Computed values

crystal; symmetry; case; lab value; theory; volume [Å³/atom]
trigonal RhCo; No. 164; -; -; PET-OMat-S (machine-learned potential); 12.7
tetragonal NaCo2SbO4; No. 129; -; -; PBE+U; 15.4
monoclinic Li6SiMoO8; No. 6; -; -; PET-OMAD-S (machine-learned potential); 10.5
rhombohedral GaAl4PAs4; No. 160; -; -; PET-OMat-S+D3(BJ) (machine-learned potential); 22.3
InGaPAs; R3m; -2% biaxial strain in the (0001) plane; -; PBE; 24.3
In4BSc3N8; P3m1; -; -; r2SCAN; 14.1
orthorhombic Ti2SnO; No. 65; -; -; PBEsol; 15.3
Zn4SeS3; P-43m; -; -; PET-OMat-S (machine-learned potential); 21.0
double perovskite Ba2NiMoO6; Fm-3m; -; volume = 13.03 Å³/atom (diffraction); PET-OMat-S (machine-learned potential); 13.6
monoclinic HfPtS4; No. 10; -2.4% equibiaxial strain in (100); -; rev-vdW-DF2; 19.8
trigonal CdZnSSe; No. 156; +1.5% equibiaxial strain in (11-20); -; Stillinger-Weber (force field); 24.0
monoclinic SnGe6Pb; No. 6; -2% equibiaxial strain in (100); -; PBE; 26.9
L10 NiFe; No. 123; -3% equibiaxial strain in (001); unstrained NiFe (P4/mmm): volume = 11.49 Å³/atom (diffraction); PBEsol; 10.4
orthorhombic In3GaP2As2; No. 38; 1 GPa; -; CHGNet 0.3.0 (machine-learned potential); 25.8
trigonal Mg3SbBi; No. 156; -1.6% equibiaxial strain in (0001); -; r2SCAN; 26.4
hexagonal Co5Pd3; No. 187; +1% uniaxial strain parallel to [0001]; -; PBE; 12.8
orthorhombic ordered Mg0.5Zn0.5O; No. 59; +1% equibiaxial strain in (010); -; rigid-ion Morse (force field); 9.4
cubic HfNbC2; No. 227; -; -; LDA; 11.5
orthorhombic KScHf2O6; No. 38; -; -; PBEsol; 13.7
Y2O2Se; I4/mmm; -; -; MACE-MPA-0 (machine-learned potential); 17.9
orthorhombic NiGe; -; -3% equibiaxial strain in (010); unstrained NiGe (Pnma): volume = 13.40 Å³/atom (diffraction); PBE; 13.4
tetragonal Ba2HfPbO6; No. 123; -; -; PET-OMAD-S+D3(BJ) (machine-learned potential); 14.7
alpha-alane (AlH3); -; -2.25% equibiaxial strain in (10-10); unstrained AlH3 (Pnnm): volume = 9.52 Å³/atom (293 K, diffraction); PBEsol; 7.7
monoclinic ScYAl2N4; No. 10; -4.5% equibiaxial strain in (010); -; PBEsol; 9.9
orthorhombic BaTiO3; -; -1% equibiaxial strain in (001); unstrained BaTiO3 (Amm2): volume = 12.87 Å³/atom (diffraction); optB88-vdW; 13.1
cubic ordered GaSb0.75P0.25; No. 215; -; -; PBE; 27.4
triclinic Ga4PAsSb2; No. 1; ordered Cm structure with 54% unlike-atom pairs; -; PBE; 25.9
tetragonal HfZrSi2O8; No. 119; +1% uniaxial strain parallel to [001]; -; PBE; 11.2
In3As2P; P3m1; -; -; PBE+D3; 28.1
monoclinic In3Sb3P4As2; No. 8; -; -; PBE; 28.5
demicheleite-(Br) (BiSBr); No. 62; -; volume = 26.00 Å³/atom (diffraction); r2SCAN+D3(BJ); 27.5
hexagonal SnC; No. 186; -; -; SevenNet-0+D3(BJ) (machine-learned potential); 16.1